DFT results

hexagonal TlIn2 (space group No. 191), lattice fixed to that of TlBi2 by PBE => mean distance to the nearest neighbour 3.355 Å, mean distance from the In site to its 11 nearest neighbours 3.565 Å
trigonal In3As2Sb (space group No. 156) by MACE-MPA-0 (machine-learned potential) => shear modulus (Hill average) 18.04 GPa, Young's modulus (Hill average) 47.89 GPa, elastic constant C11 76.41 GPa, elastic constant C12 34.01 GPa, elastic constant C13 28.75 GPa, elastic constant C33 79.90 GPa
ScSi2VO8 (space group I-4m2) by RPBE => volume 10.4 Å³ per atom
tetragonal Mn2Cu3 (space group No. 139), +1% axial strain in the [100] direction by PBEsol => density of states within about 0.2 eV of the Fermi level 0.630 states/eV per atom, spin polarisation near the Fermi level -42.39 %, largest spin moment on one atom 3.450 μB, energy relative to the unstrained cell -0.005 meV/atom, uniaxial stress, positive in tension -0.032 GPa
tetragonal Sc4YN5 (space group No. 139) by PET-OMAD-S (machine-learned potential) => bulk modulus 191 GPa
WS2, two-dimensional crystal, in-plane uniaxial ε = +0.8%, ⊥ shortest lattice translation by PBEsol => electron affinity 3.86 eV
tetragonal LiBe2Ge2 (space group No. 129) by WC (remark: doubtful) => density of states within about 0.2 eV of the Fermi level 0.225 states/eV per atom
BaAg2ZrTe4 (space group Cmm2), +0.5% uniaxial strain along [010] by PET-OMAD-S (machine-learned potential) => volume 33.1 Å³ per atom
tetragonal KAg2PS4 (space group No. 121) by PBEsol => mean electron effective mass 0.23 electron masses
tetragonal Al4P3As (space group No. 121) by PBEsol => mean electron effective mass 0.30 electron masses
monoclinic HfTaSi2O8 (space group No. 12), biaxial ε∥ = -0.75%, (100) plane by PBE+D3(BJ) => energy relative to the unstrained cell 1.549 meV/atom, mean in-plane stress, positive in tension -2.682 GPa
trigonal Mn2BiI (space group No. 156) by PBEsol => hole mass (harmonic mean over directions) 0.354 m_e, largest spin moment on one atom 4.088 μB
D022 NbAl3 by AM05 => lowest optical phonon at the zone centre (negative if imaginary) 176.2 cm⁻¹
CsTlSnF6 (space group P3m1) by PBEsol => volume 18.6 Å³ per atom
tetragonal ScSi2TaO8 (space group No. 119) by PBE => lowest optical phonon at the zone centre (negative if imaginary) 143.1 cm⁻¹
alpha-cristobalite GeO2 (space group No. 92) by SevenNet-0+D3(BJ) (machine-learned potential) => formation energy -1.69 eV per atom [measured: GeO2 (phase not stated): formation enthalpy -580 kJ/mol (298 K)]
trigonal Ag2CuSn (space group No. 156), at a pressure of 5 GPa by r2SCAN => lattice constant a 3.008 Å, lattice constant c 8.790 Å, density 9.597 g/cm³, mean distance to the nearest neighbour 2.712 Å, shortest distance from Sn to its first shell of neighbours 2.717 Å, longest distance from Sn to its first shell of neighbours 3.008 Å
rhombohedral ZnSiN2 (space group No. 160) by PBE => volume 10.8 Å³ per atom
trigonal HfSTe (space group No. 156) by rev-vdW-DF2 => density 7.196 g/cm³, mean distance to the nearest neighbour 2.714 Å, lattice constant a 3.743 Å, lattice constant c 12.87 Å, mean distance from the Hf site to its 6 nearest neighbours 2.715 Å
tetragonal InLiO (space group No. 123), biaxial ε∥ = +1%, (001) plane by r2SCAN => volume 13.5 Å³ per atom
trigonal HgZnSeTe (space group No. 156), lattice fixed to that of CdZnSeTe by PET-MAD-S 1.6 (machine-learned potential) => lowest optical phonon at the zone centre (negative if imaginary) 32.70 cm⁻¹
orthorhombic Fe2SiP (space group No. 26), ferromagnetic by PBE => formation energy -0.50 eV per atom
CaLa3As3S (space group P-6m2) by PBEsol => density 4.594 g/cm³, mean distance to the nearest neighbour 2.883 Å, lattice constant a 5.033 Å, lattice constant c 11.76 Å, mean distance from the Ca site to its 3 nearest neighbours 2.906 Å
rhombohedral NaY2FeO6 (space group No. 148) by PBEsol => largest spin moment on one atom 2.374 μB
monoclinic GeSi3O8 (space group No. 5) by MACE-MPA-0+D3(BJ) (machine-learned potential) => volume 14.3 Å³ per atom
tetragonal LuRbTe2 (space group No. 140) by HSE06@PBE => calculated band gap 2.57 eV
ilmenite MgTiO3, lattice fixed to that of MgGeO3 by PBEsol => calculated band gap 3.69 eV [measured: unstrained MgTiO3 (R-3): band gap 3.7 eV (298 K)]
Pb5CdTe6 (space group C2/m), -2% uniaxial strain along [100] by PBEsol => volume 32.1 Å³ per atom
TaP (space group I41md) by PBE => volume 15.9 Å³ per atom
orthorhombic Lu3NiO6 (space group No. 36) by PBE+U => formation energy -3.28 eV per atom
trigonal Ge7C (space group No. 156) by GFN1-xTB (tight binding) => density of states within about 0.2 eV of the Fermi level 0.130 states/eV per atom, elastic constant C11 109.2 GPa, elastic constant C12 100.7 GPa, elastic constant C13 58.08 GPa, elastic constant C33 158.6 GPa, elastic constant C44 24.06 GPa
ScAlO3 (space group Cm) by PBEsol => volume 11.1 Å³ per atom [measured: ScAlO3 (Pnma): volume 9.30 Å³/atom (283 K, diffraction)]